Calculated properties

According to PBEsol, Na3Li3H4At2 (space group C222) has a volume of 17.2 Å³/atom. According to HSE06, MgVO3 (space group #63) (-2% [001] uniaxial strain) has a volume of 13.7 Å³/atom. As measured, unstrained MgVO3 (Cmmm) has a volume of 13.88 Å³/atom (diffraction). According to TM, TiCu2Ga (space group #225) has a volume of 13.1 Å³/atom. According to LDA, CaAg2In (space group #225) (under 6 GPa) has a volume of 18.5 Å³/atom. According to LDA, ordered InP0.2Sb0.8 (space group #160) has a volume of 31.9 Å³/atom. At the r²SCAN+D4 level, Ba2SrCd2 (space group #164) shows a volume of 42.0 Å³/atom. At the PBEsol level, BaEu4Mg (space group P4/mmm) shows a volume of 38.4 Å³/atom. According to SevenNet-0+D3(BJ) (machine-learned potential), Sn4SiGe3 (space group Cm) (+0.5% uniaxial strain along [001]) has a volume of 28.4 Å³/atom. At the SCAN+rVV10 level, BiSeCl (space group #186) shows a volume of 29.5 Å³/atom. At the r²SCAN+D3(BJ) level, Sr2CdCl6 (space group P-31m) (at 1.5 GPa) shows a volume of 27.5 Å³/atom. According to PET-OMat-S+D3(BJ) (machine-learned potential), ScCu2GaO4 (space group #164) (under 12 GPa) has a volume of 11.1 Å³/atom. According to PBEsol, δ-WN (space group #187) has a volume of 10.1 Å³/atom. As measured, it has a volume of 10.23 Å³/atom (diffraction). At the LDA level, Ti6GaSn2 (space group P-62m) shows a volume of 17.2 Å³/atom. According to optB88-vdW, InSn (space group #123) (under 1 GPa) has a volume of 28.5 Å³/atom. According to PBEsol, GaBiS2 (space group #13) has a volume of 22.2 Å³/atom. At the PBEsol level, In4BiSb3 (space group #215) shows a volume of 35.4 Å³/atom. At the HSE06+D3 level, YBrCl2 (space group #1) shows a volume of 33.3 Å³/atom. According to rVV10, WTa3Se4Te4 (space group #156) has a volume of 25.0 Å³/atom. At the PET-OMat-S (machine-learned potential) level, BaCdS2 (space group R-3m) shows a volume of 39.9 Å³/atom. When BaCdS2 (Pnma) is measured, the volume is 26.38 Å³/atom (diffraction). At the HSE06 level, TaInSe2 (space group #187) shows a volume of 23.8 Å³/atom. At the r2SCAN level, wurtzite BeO (+2% [11-20] uniaxial strain) shows a volume of 7.0 Å³/atom. Experimentally, unstrained BeO (P63mc) has a volume of 6.90 Å³/atom (diffraction). According to PET-OMat-S (machine-learned potential), SnSi3 (space group Pmma) has a volume of 23.7 Å³/atom. At the r2SCAN level, Hf3N (space group P6322) shows a volume of 17.4 Å³/atom. According to LDA, rutile SnO2 (space group P42/mnm) (+2% biaxial strain in the (100) plane) has a volume of 12.3 Å³/atom. Measurements on unstrained SnO2 (P42/mnm) find a volume of 11.92 Å³/atom (diffraction). At the HISS level, Ba3LaO4 (space group #12) ((001) in-plane biaxial strain of -1.5%) shows a volume of 19.3 Å³/atom. According to MACE-MPA-0 (machine-learned potential), PdAuNiSn2 (space group #156) ((10-10) in-plane biaxial strain of +0.5%) has a volume of 18.9 Å³/atom. At the HSE03 level, V4Pd (space group #69) shows a volume of 13.5 Å³/atom. According to rSCAN, PtAg3 (space group #221) (-1% [001] uniaxial strain) has a volume of 16.6 Å³/atom. At the r2SCAN level, InAl5As3Sb3 (space group #156) shows a volume of 27.0 Å³/atom. At the SOGGA level, ordered Sr0.5Ca0.5Si2 (space group #119) shows a volume of 20.7 Å³/atom. At the r2SCAN level, CdSe (space group #136) shows a volume of 30.4 Å³/atom. Experiment gives CdSe (P63mc) a volume of 28.05 Å³/atom (diffraction). At the r2SCAN level, CaNi3ZnAl (space group #10) (-1% [100] uniaxial strain) shows a volume of 14.7 Å³/atom.